PET-OMat-S (machine-learned potential) run on SnGe3 (space group P-3m1), +1.6% biaxial strain in the (0001) plane finished: lowest zone-centre optic mode frequency (negative when imaginary) = 29.56 cm⁻¹
AM05 run on ZrSnS4, sheet finished: formation enthalpy = -0.92 eV atom⁻¹
GW (G0W0@PBE) run on MgZnO2 (space group R3m) finished: computed band gap = 3.37 eV [measured: MgZnO2 (alloy, P63mc): band gap = 4.5 eV (film)]
r²SCAN+rVV10 run on NiBi (space group P63/mmc), on the lattice of NiSb finished: average DOS within approximately ±0.2 eV of the Fermi level = 0.485 states/eV per atom, mean Fermi speed = 7.352 10⁵ m/s, largest on-site spin moment = 0.000 μ_B
PBE run on CuAu-I ordered GaInAs2 (space group P-4m2) finished: volume = 26.6 Å^3/atom
LDA run on ZrN (zirconium mononitride) (space group P6₃/mmc, hexagonal) finished: lowest zone-centre optic mode frequency (negative when imaginary) = 128.3 cm⁻¹
optB88-vdW run on CuAu-ordered AgInSe2 (space group P-4m2) finished: K0 = 46 GPa [measured: AgInSe2 (chalcopyrite, I-42d): bulk modulus = 42 GPa]
GW (G0W0@PBE) run on InAl2N3 (space group P3m1), on the lattice of GaAl2N3 finished: computed smallest valence-to-conduction band gap at the same k-point = 2.685 eV
PBE+U run on Na₂HfCr₃O₈ (space group R3̄m, rhombohedral) finished: largest on-site spin moment = 2.810 μ_B
r2SCAN run on wurtzite CdSe (space group P63mc) finished: elastic stiffness coefficient c33 = 81.49 GPa, elastic stiffness coefficient c44 = 12.85 GPa, polycrystalline Poisson's ratio ν (Hill average) = 0.368, longitudinal wave speed cL in a polycrystal = 3.597 km/s, shear sound speed (polycrystalline) = 1.643 km/s, Debye temperature from elastic constants = 179.8 K [measured: C33 = 83.55 GPa (hexagonal, single crystal, 298 K), C44 = 13.2 GPa, Poisson's ratio = 0.37, longitudinal speed of sound = 3.57 km/s (single crystal, low temperature, resonant Brillouin scattering), transverse speed of sound = 1.54 km/s (single crystal, 300 K, piezoelectrically active shear mode), Debye temperature = 180 K]
PET-OMat-S (machine-learned potential) run on PtNiSi (space group F4̄3m, cubic) (remark: without LO-TO splitting) finished: top zone-centre optical mode = 263 cm⁻¹
r2SCAN run on HfB₂ (hafnium diboride) (space group P6/mmm, hexagonal), at 16 GPa finished: length of lattice vector a = 3.081 Å, c lattice constant = 3.405 Å, crystal density = 11.87 g/cc, mean NN distance = 2.007 Å, avg. NN distance at the Hf site (12 neighbors) = 2.462 Å [measured: HfB2 (P6/mmm) at ambient pressure: density = 11.21 g/cm³; HfB2 (hexagonal, P6/mmm) at ambient pressure: a = 3.142, c = 3.476 Å]
PBE run on Ti₃BC₂ (space group I4/mmm, tetragonal), at 16 GPa finished: length of lattice vector a = 3.045 Å, c lattice constant = 12.87 Å, crystal density = 4.966 g/cc, mean NN distance = 2.112 Å
GW (G0W0@LDA) run on rutile-type silicon dioxide, strained +6.75% in shear between [001] and [110] finished: computed band gap = 8.14 eV [measured: unstrained SiO2 (P42/mnm): optical gap = 8.75 eV (single crystal, 290 K, optical absorption threshold)]
SevenNet-l3i5+D3(BJ) (machine-learned potential) run on InGaN₂ (space group P4̄m2, tetragonal) (remark: without LO-TO splitting) finished: top zone-centre optical mode = 610 cm⁻¹
PBEsol run on AlBi₂FeO₆ (space group R3, rhombohedral) (remark: doubtful) finished: direction-averaged hole mass mh (harmonic mean) = 4.103 m0